Computed values

ZnB2Se4 [Pban, No. 50] by r2SCAN+rVV10 → shear modulus μ 12 GPa, Young modulus 31 GPa
Ir2Si [Fm-3m] by r2SCAN → root mean square Fermi velocity 7.74 10⁵ m/s
La7Po8 [Fm-3m, No. 225], (100) surface plane by r2SCAN+rVV10 → surface energy γ 0.52 J m⁻²
copper indium oxide (CuIn8O8) [Fm-3m, No. 225], (111) surface plane by r2SCAN → surface energy γ 0.59 J m⁻²
LiSbO2 [C2/c, No. 15] by HSE06 → calculated minimum direct band gap 3.88 eV
HgCu2SiTe3S [Cm, No. 8] by HSE06 → calculated minimum direct band gap 0.91 eV
thallium tin sulfide (Tl2Sn2S3) [C2/c, No. 15], (20-1) surface plane by r2SCAN+rVV10 → surface energy γ 0.31 J m⁻²
SnHgAgBa4Sb [R3m, No. 160] by r2SCAN+rVV10 → volume per atom 36.0 Å^3/atom
BaGeO3 [P-1] by r2SCAN → density 4.96 g/cm³, decomposition energy ΔE_d (compound minus competing phases) 12 meV atom⁻¹, atomisation energy per atom 5.38 eV per atom [experimental value: BaGeO3 (hexagonal): density = 4.73 g/cm³]
In3Ga [P4/mmm] by r2SCAN → calculated electronic band gap 0.00 eV
barium zinc fluoride (BaZnF4) [P21/c, No. 14], (100) surface plane by r2SCAN → surface energy γ 0.36 J m⁻²
Co6NiCuB4 [Pm] by r2SCAN → E_f -0.13 eV per atom
GaSbTe [Pnma, No. 62] by r2SCAN → volume per atom 33.3 Å^3/atom
NaFe3S2O14H6 [C2, No. 5] by r2SCAN+U → incompressibility 60 GPa
tantalum molybdenum oxide (Ta2Mo2O11) [P-1, No. 2] by HSEsol → volume per atom 13.5 Å^3/atom
strontium gallium nitride (SrGa2N2) [R-3m, No. 166] by HSE06 → calculated electronic band gap 1.77 eV
Tl8Cd3Zn9Te16 [P1] by r2SCAN → density 6.98 g/cm³, decomposition energy ΔE_d (compound minus competing phases) 39 meV atom⁻¹, atomisation energy per atom 2.39 eV per atom
NiAs-type AlP [P63/mmc, No. 194] by r2SCAN → shear modulus μ 56 GPa, Young modulus 145 GPa
potassium fluoride (KF) [P63/mmc, No. 194] by r2SCAN → incompressibility 35 GPa [experimental value: KF (NaCl type, Fm-3m): bulk modulus = 29.3 GPa (mean cation polyhedral modulus, equals crystal's by symmetry)]
Cr3Si-type Nb3Si by r2SCAN → volume per atom 16.6 Å^3/atom [experimental value: Nb3Si (Pm-3m): volume = 18.79 Å³/atom (diffraction)]
indium aluminum antimonide (InAl2Sb3) [Imm2, No. 44] by PBEsol, with HSE06's band energies → ρ_acoustic/ρ_total for holes, to the nearest 5% 15 %, hole transport relaxation time τ_h 110 fs, μ_h (best axis, full matrix elements) 800 cm² V⁻¹ s⁻¹, absolute value of the Seebeck coefficient S at p = 10¹⁸ cm⁻³ (p-type, same model) 350 uV/K, HSE06 valence-band density-of-states mass 0.36 m_0, p-type weighted mobility μ_p(m_d*/m_0)^(3/2) 120 cm² V⁻¹ s⁻¹
ScY2Rb3Se2S4 [P-3m1, No. 164] by r2SCAN → density 3.85 g/cm³, decomposition energy ΔE_d (compound minus competing phases) 6 meV atom⁻¹, atomisation energy per atom 4.67 eV per atom
LiPo4Te3 [P3121, No. 152], wavelength: 633, thickness: 10 by r2SCAN → CIE a* 0.00, CIELAB yellow-blue coordinate b* 1, CIE 1976 a,b chroma 1, planar-surface α_s 7 %, visible light transmittance of a film 10 nm thick 39 %, width of the photon-energy interval showing hyperbolic behaviour 0.00 eV
magnesium vanadium oxide (MgVO2) [Fd-3m, No. 227] by r2SCAN+U → magnetic moment 0.00 μ_B/atom